{"compound": "Ba2YSbO6", "space_group": "R-3", "system": "lattice fixed to that of Ba2BiSbO6", "method": "PBEsol0", "calculated E_g (direct) [eV]": 5.855}
{"compound": "SrWO4", "space_group": "P2/c", "method": "AM05", "calculated E_g (direct) [eV]": 3.437}
{"compound": "Ag2ZnSnS4", "space_group": "I-42m", "method": "BEEF-vdW", "calculated E_g (direct) [eV]": 0.348}
{"compound": "ordered Sn0.25Ge0.75O2", "space_group": "P2/m", "method": "HSE", "calculated E_g (direct) [eV]": 3.298}
{"compound": "ZnCd2Al2Se6", "space_group": "P1", "method": "r2SCAN+SOC", "calculated E_g (direct) [eV]": 1.996}
{"compound": "wurtzite GaP", "system": "biaxially strained by -0.75% in the (11-20) plane", "method": "DD-RSH-CAM", "calculated E_g (direct) [eV]": 2.155, "expt.": "GaP (wurtzite, P63mc): band gap = 2.13 eV (nanostructure, 4 K)"}
{"compound": "2H-WSe2", "space_group": "P63/mmc", "system": "under +3.6% shear between [11-20] and [1-100]", "method": "HSE06+D3", "calculated E_g (direct) [eV]": 2.033, "E(ε) − E(0) [meV atom⁻¹]": 7.070, "τ [GPa]": 3.103, "expt.": "unstrained WSe2 (2H, P63/mmc): smallest direct gap = 1.71 eV (77 K, A exciton transition energy, exciton binding not added)"}
{"compound": "LuAuOS", "space_group": "Cmme", "method": "GGA-PBEsol", "remark": "doubtful: the gap is so narrow that the bands may be crossed or inverted", "calculated E_g (direct) [eV]": 0.102}
{"compound": "ilmenite ZnSnO3", "system": "+3.6% [0001] uniaxial strain", "method": "optB88-vdW", "calculated E_g (direct) [eV]": 1.381, "expt.": "unstrained ZnSnO3 (R-3): optical gap = 3.7 eV (at an unstated temperature, by optical absorption)"}
{"compound": "Ag3AuO2", "space_group": "R-3m", "method": "HSE", "calculated E_g (direct) [eV]": 1.601}
{"compound": "SrH2PbO2BrCl", "space_group": "Cm", "method": "evGW0@r2SCAN", "calculated E_g (direct) [eV]": 5.375}
{"compound": "SrIn2O4", "space_group": "Pnma", "system": "-0.8% biaxial strain in the (001) plane", "method": "PBE0", "calculated E_g (direct) [eV]": 4.333, "expt.": "SrIn2O4 (Pnma): optical gap = 3.8 eV (from a Tauc plot, at an unstated temperature, by diffuse reflectance, on a powder)"}
{"compound": "SrNiSeO6", "space_group": "P312", "system": "lattice fixed to that of SrNiTeO6", "method": "HSE", "calculated E_g (direct) [eV]": 2.956}
{"compound": "Li2BaHfO4", "space_group": "I-42m", "system": "lattice fixed to that of Li2BaTiO4", "method": "HSE", "calculated E_g (direct) [eV]": 5.762}
{"compound": "RbKCdTe2", "space_group": "I-4m2", "method": "r²SCAN", "calculated E_g (direct) [eV]": 1.032}
{"compound": "ordered Sn0.125Ge0.125Si0.75", "space_group": "Pmm2", "system": "under +3% shear between [010] and [001]", "method": "PBE0", "calculated E_g (direct) [eV]": 1.481}